We ran PBEsol on a neutral vacant Si site (site 2 of 11) in Ge₄Si₁₁C (Cm) (32-atom cell, from the pure elements) and found that its energy of formation is 2.6 eV.

When a film with its surfaces parallel to the (001) planes of InAu (about 13 Å thick, with Ag for the outermost In) is calculated with PBEsol, the density of states N(E) averaged over approximately E_F ± 0.2 eV is 0.339 states/eV per atom.

We ran HSE06 on the (001) face of AlPt₆Mg₅ (Immm) (6.2 Å film) and found that its work function is 4.1 eV.

In experiments on InSr2SbO6 (P21/c), the optical gap is 4.0 eV (roughly, leaving aside a weak absorption at lower energies, at room temperature, by diffuse reflectance, on a powder). We ran HSE06 on Cl substituting for O (site 3 of 3) in double perovskite InSr₂SbO₆ (1 in 24) and found that its theoretical widest band gap in the vicinity of the Fermi level is 2.919 eV and its theoretical energy gap between occupied and unoccupied states is 0.000 eV.

When the (110) face of MoCaO₄ (I4₁/amd) (10.4 Å film) is calculated with MS1 (remark: doubtful: it includes the strain energy of another functional's geometry), the surface energy per unit area is 0.5 J/m2.

When the (100) surface of FePtNi2 (I4/mmm) (3.6 Å film) is calculated with HSE06 (remark: doubtful: the result may have an error that comes from the set-up or the analysis), the maximum local spin moment is 3.440 μB.

When the (010) face of KH₂N (P2₁2₁2) (10.5 Å film) is calculated with PBEsol, the slab thickness d between the centres of the outermost atoms is 9.928 Å and the closest atom–atom distance is 1.033 Å.

When Ca substituting for Ag (site 4 of 4) in CdAg₄Ge₂S₇ (Cc) (1 in 8) is calculated with r²SCAN+rVV10 (remark: doubtful: it includes the strain energy of another functional's geometry), the ΔE_sub is -2.7 eV.

We ran MACE-MPA-0 (machine-learned potential) on ordered Hf₀.₅Zr₀.₅As₀.₅P₀.₅ (P3̄m1) and found that its ΔE_f is -1.3 eV/atom.

We ran HSE06 on Cd substituting for In (next to 4 As) in In3Ga4P3As4 (R3m) (1 in 9) and found that its theoretical widest band gap in the vicinity of the Fermi level is 0.442 eV and its theoretical energy gap between occupied and unoccupied states is 0.000 eV.

We ran rMGGAC on the (110) face of AlCr₄ (I4/m) (9.0 Å film) and found that its density of states N(E) averaged over approximately E_F ± 0.2 eV is 0.618 states/eV per atom.

When a neutral vacant Te site (site 2 of 3) in InTe (C2/m) (36-atom cell, In-rich) is calculated with LDA (remark: doubtful: it includes the strain energy of another functional's geometry), the energy of formation is 1.5 eV.

We ran HSE06 on a neutral B-on-Co antisite defect (4-fold site) in Co₅B₂Si (Fmmm) (32-atom cell, from the pure elements) (remark: doubtful: it includes the strain energy of another functional's geometry) and found that its energy of formation is 1.7 eV.

We ran rev-vdW-DF2 on neutral H in an interstitial position in Cu₄RhTa (F4̄3m) (24-atom cell, from the pure elements) (remark: doubtful: it includes the strain energy of another functional's geometry) and found that its energy of formation is 0.5 eV.

We ran LDA on Si substituting for Al (next to 9 Al and 3 Ga) in Al₆Ga₂Ag₃ (R3̄m) (1 in 24) and found that its density of states N(E) averaged over approximately E_F ± 0.4 eV is 0.344 states/eV per atom.

When the (001) face of FeNb₈ (Fmmm) (6.8 Å film) is calculated with PBEsol, the total magnetic moment per atom is 0.2 μB/atom.

When a neutral Fe-on-Mg antisite defect in Fe₂Mg (P6₃/mmc) (36-atom cell) is calculated with r²SCAN, the mean radial displacement of the defect's first coordination shell (positive outward) is -0.046 Å and the greatest distance moved by any host atom is 0.057 Å.

When V substituting for Mo in MoCuAl4 (P4/mmm) (1 in 4) is calculated with HSE06 (remark: doubtful), the net μ_spin per cell is 0.440 μB.

We ran r²SCAN on a neutral Au-on-Ag antisite defect in Zn₄Ag₄Au₅ (P1̄) (26-atom cell) and found that its mean radial displacement of the defect's first coordination shell (positive outward) is -0.009 Å and its greatest distance moved by any host atom is 0.097 Å.

When the (001) face of ordered In₀.₅GaAl₀.₅S₃ (C2/c) (12.4 Å film) is calculated with r²SCAN+SOC, the CBM depth below vacuum is 4.7 eV.

We ran PET-OMat-S (machine-learned potential) on Co substituting for Nb in Nb₃Se₄ (P6₃/m) (1 in 12) and found that its ΔE_sub is 1.8 eV.

When the (001) face of CdSe (P4₂/mnm) (8.6 Å film) is calculated with N12 (remark: doubtful: it includes the strain energy of another functional's geometry), the surface energy per unit area is 0.2 J/m2.

When a neutral vacant In site (site 1 of 4) in a sheet of GaIn₂TeSe₂ (36-atom cell, from the pure elements) is calculated with HSE06 (remark: doubtful: it includes the strain energy of another functional's geometry), the energy of formation is 3.6 eV.

When AlGaSe₃ (R3c) is calculated with PBEsol (remark: without LO-TO splitting), the highest optical phonon frequency at Γ is 309 1/cm.

When ZrTi2VN4 (R-3m) is calculated with PBEsol (remark: without LO-TO splitting), the highest optical phonon frequency at Γ is 591 1/cm.

When a neutral F interstitial in ScNiF5 (C2/c) (28-atom cell) is calculated with HSE06 (remark: not the ground state; doubtful), the theoretical widest band gap in the vicinity of the Fermi level is 3.576 eV.

When a neutral vacant Pd site in Al₅Pd₂Ba (Immm) (32-atom cell) is calculated with HSE06, the density of states N(E) averaged over approximately E_F ± 0.4 eV is 0.304 states/eV per atom.

When Zr substituting for Ta in ordered Ta₀.₅Nb₀.₅Ru₂Co (Pmm2) (1 in 4) is calculated with PBEsol, the density of states N(E) averaged over approximately E_F ± 0.4 eV is 1.147 states/eV per atom.

We ran HSE06 on a neutral vacant Sn site (6-fold site) in SnSTe (Imma) (36-atom cell) and found that its density of states N(E) averaged over approximately E_F ± 0.4 eV is 0.078 states/eV per atom.

When the (110) face of chalcopyrite CuBSe₂ (I4̄2d) (9.3 Å film) is calculated with r²SCAN+D3(BJ)-ATM, the theoretical minimum direct band gap is 1.400 eV.

When the (010) surface of Ag4Al3 (Cm) (5.9 Å film) is calculated with r²SCAN, the mean nearest-neighbour distance is 2.652 Å, the slab thickness d between the centres of the outermost atoms is 4.615 Å and the closest atom–atom distance is 2.623 Å.

We ran PBEsol on the (100) face of InZrSc₂ (I4̄m2) (6.5 Å film) and found that its density of states N(E) averaged over approximately E_F ± 0.2 eV is 1.595 states/eV per atom.